Calculated properties

Q: What does HSE give for a neutral O vacancy (site 2 of 2) in KNa2PO3S [Cm] (32-atom cell)?
A: The calculated widest gap in the density of states around E_F is 4.173 eV and the calculated HOMO-LUMO energy gap ΔE_HL is 4.173 eV.

Q: What does HSE give for Ag substituting for Ga in zinc-blende GaN [F-43m] (1 in 16)?
A: The calculated widest gap in the density of states around E_F is 1.615 eV, the calculated HOMO-LUMO energy gap ΔE_HL is 0.000 eV, the total spin magnetic moment of the cell is 2 μB and the maximum site-projected spin moment is 0.359 μB.
When undoped GaN (sphalerite, F-43m) is measured, the band gap is 3.27 eV.

Q: What does HSE give for Sn3GeSi6 [Cm]?
A: The calculated widest gap in the density of states around E_F is 0.677 eV and the calculated HOMO-LUMO energy gap ΔE_HL is 0.677 eV.

Task: estimate the DD-r2SCANH result for Sr substituting for Ba in BaUO4 [Pbcm] (1 in 4).
Answer: calculated widest gap in the density of states around E_F 4.874 eV and calculated HOMO-LUMO energy gap ΔE_HL 4.874 eV

Q: What does GGA-PBEsol give for a Na atom occupying an Ag lattice site in AgGaTe2 [I-42d] (1-in-8 replacement)?
A: The calculated widest gap in the density of states around E_F is 0.371 eV and the calculated HOMO-LUMO energy gap ΔE_HL is 0.371 eV.
In the lab, undoped AgGaTe2 (I-42d) shows a band gap of 1.32 eV.

Q: What does HSE give for MgY2S4 [Cmc2_1]?
A: The calculated widest gap in the density of states around E_F is 2.223 eV and the calculated HOMO-LUMO energy gap ΔE_HL is 2.223 eV.
In experiments on MgY2S4 (phase not stated), the band gap is 2.38 eV (monoclinic).

Task: estimate the LDA result for a S atom occupying a Se lattice site in a sheet of TeSe2 (1-in-24 replacement).
Answer: calculated widest gap in the density of states around E_F 0.410 eV and calculated HOMO-LUMO energy gap ΔE_HL 0.410 eV

Q: What does HISS give for BaMg2As2O8 [R-3]?
A: The calculated widest gap in the density of states around E_F is 7.154 eV and the calculated HOMO-LUMO energy gap ΔE_HL is 7.154 eV.

Q: What does r2SCAN+D3(BJ)-ATM give for a neutral Sn interstitial in ZnSnSi2O7 [C2/c] (44 atoms/cell)?
A: The calculated widest gap in the density of states around E_F is 1.900 eV and the calculated HOMO-LUMO energy gap ΔE_HL is 1.900 eV.

Task: estimate the HSE06+SOC result for neutral H at an interstitial site in TlMnSbI6 [P312] (27 atoms/cell).
Answer: calculated widest gap in the density of states around E_F 2.215 eV, calculated HOMO-LUMO energy gap ΔE_HL 2.215 eV, total spin magnetic moment of the cell 14 μB, maximum site-projected spin moment 4.540 μB and largest orbital moment magnitude on any atom 0.017 μB

Q: What does PBEsol+D3(BJ)+SOC give for a Sb atom occupying an Ag lattice site in 3R-AgInO2 (1-in-7 replacement) (remark: doubtful: the moment doesn't fit the electron count, so bands are partly filled on this k-mesh)?
A: The calculated widest gap in the density of states around E_F is 0.760 eV and the calculated HOMO-LUMO energy gap ΔE_HL is 0.000 eV.
In the lab, undoped AgInO2 (R-3m) shows an optical gap of 1.9 eV (optical onset).

Q: What does HSE give for a Ru atom occupying an Ir lattice site in TiFeIrGa [F-43m] (1-in-8 replacement)?
A: The calculated widest gap in the density of states around E_F is 1.213 eV and the calculated HOMO-LUMO energy gap ΔE_HL is 0.000 eV.

Q: What does HSE give for a B atom occupying a C lattice site in Si4C [C2] (1-in-8 replacement)?
A: The calculated widest gap in the density of states around E_F is 0.855 eV and the calculated HOMO-LUMO energy gap ΔE_HL is 0.000 eV.
In the lab, Si0.8C0.2 (alloy, amorphous) shows a band gap of 2.0 eV (film, plasma-deposited from SiH4 and C2H4).

Q: What does HSE give for GaPSSe3 [P1]?
A: The calculated widest gap in the density of states around E_F is 2.677 eV and the calculated HOMO-LUMO energy gap ΔE_HL is 2.677 eV.

Q: What does MS0 give for a neutral Te vacancy (next to 3 Cd and 1 Mg) in Mg3Cd3S4Te2 [Cm] (36 atoms/cell)?
A: The calculated widest gap in the density of states around E_F is 1.507 eV and the calculated HOMO-LUMO energy gap ΔE_HL is 1.507 eV.

Task: estimate the HSE result for a F atom occupying an O lattice site (next to 3 Sc) in BaSc2O4 [Cmcm] (1-in-24 replacement).
Answer: calculated widest gap in the density of states around E_F 3.933 eV and calculated HOMO-LUMO energy gap ΔE_HL 0.000 eV

Q: What does r2SCAN+SOC give for Ga6P2As3Sb [Pmm2]?
A: The calculated widest gap in the density of states around E_F is 0.692 eV and the calculated HOMO-LUMO energy gap ΔE_HL is 0.692 eV.

Task: estimate the LDA result for an Ag atom occupying a Mg lattice site (next to 1 S and 3 Se) in Mg2Cd3S2Se3 [Cm] (1-in-6 replacement).
Answer: calculated widest gap in the density of states around E_F 0.879 eV and calculated HOMO-LUMO energy gap ΔE_HL 0.000 eV

Q: What does HSE give for a Mn atom occupying a Ge lattice site in ilmenite-type ZnGeO3 [R-3] (1-in-8 replacement)?
A: The calculated widest gap in the density of states around E_F is 4.402 eV, the calculated HOMO-LUMO energy gap ΔE_HL is 4.402 eV, the total spin magnetic moment of the cell is 3 μB and the maximum site-projected spin moment is 2.750 μB.

Q: What does DD-r2SCANH give for a Se atom occupying a Te lattice site (next to 3 Ca and 3 Sr) in SrCa2Te3 [P-3m1] (1-in-12 replacement)?
A: The calculated widest gap in the density of states around E_F is 2.925 eV and the calculated HOMO-LUMO energy gap ΔE_HL is 2.925 eV.

Q: What does HSE give for Ge4STe3 [Cm]?
A: The calculated widest gap in the density of states around E_F is 0.542 eV and the calculated HOMO-LUMO energy gap ΔE_HL is 0.542 eV.

Q: What does evGW0@r2SCAN give for a Cl atom occupying an O lattice site (4-fold site) in KCrS2O8 [P-3] (1-in-24 replacement)?
A: The calculated widest gap in the density of states around E_F is 3.591 eV and the calculated HOMO-LUMO energy gap ΔE_HL is 3.591 eV.

Q: What does HSE give for a neutral O vacancy (2-fold site) in Ba2SrV2O8 [R-3m] (26-atom cell) (remark: doubtful: the cell's symmetry or starting geometry may have kept it from a lower structure)?
A: The calculated widest gap in the density of states around E_F is 2.860 eV and the calculated HOMO-LUMO energy gap ΔE_HL is 2.260 eV.

Q: What does HISS give for a Rh atom occupying a Si lattice site in β-Si3N4 (1-in-18 replacement) (remark: doubtful)?
A: The calculated widest gap in the density of states around E_F is 2.400 eV.
Experimentally, undoped Si3N4 (amorphous) has a band gap of 5.0 eV (298 K).